When Cd2SnSiBi4 (I-42m, No. 121) is calculated with DFT (r2SCAN), the ΔH_f is 0.16 eV per atom.

When Al4NP2As (P-4m2, No. 115) is calculated with DFT-LDA (remark: doubtful), the hole effective mass (harmonic mean over directions) is 0.306 m_e.

When MoReS3Te (P3m1) is calculated with rVV10 (remark: without LO-TO splitting), the top zone-centre optical mode is 429 cm⁻¹.

We ran DFT (r2SCAN) on CsRbNa2Cd2O4 (Cm, No. 8) and found that its highest Γ-point phonon frequency of the simulation cell is 483.2 cm⁻¹ and its mixing energy relative to CsNaCdO2 and RbNaCdO2 in the C2/m structure is 2.419 meV atom⁻¹.

When ordered Mg0.75Hg0.25Te (P-43m, No. 215) is calculated with DFT-LDA (remark: doubtful: it includes the strain energy of another functional's geometry), the ΔH_f is -0.65 eV per atom.

When Au2B (Pnnm, No. 58) is calculated with DFT (PBEsol), the density is 14.84 g cm⁻³, the ⟨d_NN⟩ is 2.152 Å, the lattice parameter a is 4.979 Å, the b is 5.026 Å, the c-axis length is 3.619 Å and the mean distance between the gold site and the 3 closest atoms is 2.237 Å.

When PtZn3 (I4/mmm, No. 139) is calculated with hybrid DFT (HSE06), the electronic DOS in a window of about ±0.2 eV centered on the Fermi energy is 0.178 states/eV per atom and the Fermi velocity averaged over the Fermi surface is 11.23 10⁵ m/s.

When W3TaSi2C6 (P3m1, No. 156) is calculated with MACE-MPA-0 (machine-learned potential) (remark: without LO-TO splitting), the top zone-centre optical mode is 667 cm⁻¹.

We ran OFR2 on Ru2Ir (P63/mmc) and found that its V/N is 13.6 A^3/atom.

When Hf2GaC (P63/mmc, No. 194) is calculated with hybrid DFT (HSE06), the bulk elastic modulus is 149 GPa.

When MgTl2SiTe4 (I-42m) is calculated with GLLB-SC, the hole effective mass (harmonic mean over directions) is 0.579 m_e.

When MgInAlTe4 (I-4, No. 82) (-2% uniaxial strain parallel to [100]) is calculated with DFT (r2SCAN), the c-axis length is 12.43 Å, the density is 4.706 g cm⁻³, the ⟨d_NN⟩ is 2.685 Å, the minimum first-shell coordination distance d_min of Te is 2.633 Å, the longest Te–neighbour distance in the first coordination sphere is 2.818 Å and the average lateral strain is 0.713 %.

We ran HISS on ZrCuAl5 (P4/mmm, No. 123) and found that its electronic DOS in a window of about ±0.2 eV centered on the Fermi energy is 0.407 states/eV per atom.

When In2GaAl2Sb5 (R3m) is calculated with GAM, the ΔH_f is 0.11 eV per atom.

When Ta2CrMn2Co (C2/m, No. 12) is calculated with RPA@PBEsol (remark: doubtful: it includes the strain energy of another functional's geometry), the mixing energy relative to Ta2CrMn3 and Ta2CrCo3 in the R-3m structure is 10.98 meV atom⁻¹.

When ThTlInF6 (P-6) (+3% biaxial strain in the (0001) plane, other dimensions held) is calculated with DFT (PBEsol), the lowest optical phonon frequency at Γ (imaginary shown as negative) is -31.21 cm⁻¹, the relative permittivity ε_r (electronic contribution, averaged over directions) is 3.393 and the isotropically averaged refractive index n(λ → ∞) is 1.842.

When BaSrCd2O2S2 (P3m1, No. 156) is calculated with MACE-MPA-0 (machine-learned potential), the bulk elastic modulus is 49 GPa.

We ran DFT (r2SCAN) on ordered In0.4Al0.6N (R3m, No. 160) (biaxial ε_∥ = +1%, (0001) plane) and found that its calculated band gap is 1.42 eV.

When KLiSe (P4/nmm, No. 129) is calculated with PET-OMAD-S (machine-learned potential), the V/N is 23.8 A^3/atom. In experiments on it, the volume is 24.62 Å³/atom (diffraction).

We ran hybrid DFT (HSE06) on 1T-nickel ditelluride and found that its electronic DOS in a window of about ±0.2 eV centered on the Fermi energy is 0.394 states/eV per atom and its Fermi velocity averaged over the Fermi surface is 6.167 10⁵ m/s.

We ran MACE-MPA-0 (machine-learned potential) on Nb3TiMo4 (P4/mmm) and found that its V/N is 16.7 A^3/atom.

When HfNbTiN3 (P312, No. 149) is calculated with DFT (PBEsol), the bulk elastic modulus is 285 GPa.

When Na2MoO2S2 (C2/c) is calculated with DFT (r2SCAN), the ΔH_f is -1.58 eV per atom.

We ran DFT (r2SCAN) on Zr4PdAg (I422, No. 97) and found that its electronic DOS in a window of about ±0.2 eV centered on the Fermi energy is 0.984 states/eV per atom.